Computed values

NbYMg2O6 [R3], constrained to the Mg2ScNbO6 lattice by r²SCAN (remark: without LO-TO splitting) → top optical phonon 767 cm-1
Ru3Al [Fm-3m], on the lattice of Fe3Al by GGA-PBEsol (remark: without LO-TO splitting) → top optical phonon 422 cm-1
Cd8S3Se5 [R3m] by r²SCAN (remark: without LO-TO splitting) → top optical phonon 288 cm-1
CaCo2Si2 [I4/mmm], -1.2% biaxial strain in the (001) plane by r²SCAN (remark: without LO-TO splitting) → top optical phonon 415 cm-1
ZnRbCsTe [F-43m] by PBEsol+D3(BJ) (remark: without LO-TO splitting) → top optical phonon 95 cm-1
Zn4Ca3BaGe4 [C2/m], [001] axis strained uniaxially by -2.4% by GGA-PBEsol (remark: without LO-TO splitting) → top optical phonon 249 cm-1
Pb4SSe2Te [R3m], (11-20)-plane biaxial strain: +3%, cell clamped out of plane by PET-OMat-S (machine-learned potential) (remark: without LO-TO splitting) → top optical phonon 190 cm-1
InPd2Pt [P4/mmm] by GGA-PBEsol (remark: without LO-TO splitting) → top optical phonon 200 cm-1
c-BP, applied [110]–[001] shear of +4.5% by r²SCAN (remark: without LO-TO splitting) → top optical phonon 845 cm-1; vs experiment: unstrained BP (zinc blende, F-43m): highest zone-centre phonon = 794 cm⁻¹ (300 K, Raman scattering)
RuNb3CN2 [Imm2] by PET-MAD-S 1.6 (machine-learned potential) (remark: without LO-TO splitting) → top optical phonon 700 cm-1
GaInCu2S4 [I-4], [110] axis strained uniaxially by -1.5% by PET-OMAD-S (machine-learned potential) (remark: without LO-TO splitting) → top optical phonon 338 cm-1
WSc2N4 [Fddd] by PET-MAD-S 1.6+D3(BJ) (machine-learned potential) (remark: without LO-TO splitting) → top optical phonon 918 cm-1
ZnMgO2 [R-3m] by LDA+U (remark: without LO-TO splitting) → top optical phonon 568 cm-1
Pd2AuZn3 [P4/mmm], +0.5% biaxial strain in the (001) plane by GGA-PBEsol (remark: without LO-TO splitting) → top optical phonon 205 cm-1
W5Mo3 [I-4m2] by GGA-PBEsol (remark: without LO-TO splitting) → top optical phonon 246 cm-1
C15 Cr2Zr by rVV10 (remark: without LO-TO splitting) → top optical phonon 338 cm-1
Cu4TiAgPt4 [Pmmm] by CHGNet 0.3.0 (machine-learned potential) (remark: without LO-TO splitting) → top optical phonon 184 cm-1
Ag2Sr2SeTeF2 [P4mm] by PET-MAD-S 1.6 (machine-learned potential) (remark: without LO-TO splitting) → top optical phonon 266 cm-1
InCu2Sn3 [P-6m2] by PET-OMat-S (machine-learned potential) (remark: without LO-TO splitting) → top optical phonon 167 cm-1
CuRuAl2 [Fm-3m], constrained to the Ti2RuCu lattice by r²SCAN (remark: without LO-TO splitting) → top optical phonon 276 cm-1
MgScCu2 [Fm-3m], -2% biaxial strain in the (111) plane by GGA-PBEsol (remark: without LO-TO splitting) → top optical phonon 296 cm-1
Ni2Y2Te [P-6m2] by PET-OMat-S (machine-learned potential) (remark: without LO-TO splitting) → top optical phonon 238 cm-1
AlMn3V2 [Cmmm], [100] axis strained uniaxially by +0.8% by PET-OMat-S (machine-learned potential) (remark: without LO-TO splitting) → top optical phonon 394 cm-1
PbLi2GeS4 [I-42m], uniaxial ε_[001] = +2.4%, ε⊥ = 0 by GGA-PBEsol (remark: without LO-TO splitting) → top optical phonon 383 cm-1
Sc2LaNC2 [P-3m1], constrained to the LaSc2NO2 lattice by MACE-MPA-0 (machine-learned potential) (remark: without LO-TO splitting) → top optical phonon 526 cm-1
RhMo2Nb2Ta [I4mm], under 12 GPa pressure by PET-OMAD-S (machine-learned potential) (remark: without LO-TO splitting) → top optical phonon 272 cm-1
BiIn2Ni4Ti4Sb [I-4], (001) in-plane biaxial strain of -1.5% by CHGNet 0.3.0 (machine-learned potential) (remark: without LO-TO splitting) → top optical phonon 239 cm-1
HgMg3Te4 [P-43m], [001] axis strained uniaxially by -1.5% by HSE (remark: without LO-TO splitting) → top optical phonon 269 cm-1
AgAu4 [I4/mmm] by GGA-PBEsol (remark: without LO-TO splitting) → top optical phonon 161 cm-1
B19 RhMo, [010] axis strained uniaxially by +2.4% by r²SCAN (remark: without LO-TO splitting) → top optical phonon 216 cm-1
RhPtMo2 [P4/mmm] by GGA-PBEsol (remark: without LO-TO splitting) → top optical phonon 211 cm-1
CdKSbCl6 [P312], (0001)-plane biaxial strain: -3%, cell clamped out of plane by SevenNet-0+D3(BJ) (machine-learned potential) (remark: without LO-TO splitting) → top optical phonon 260 cm-1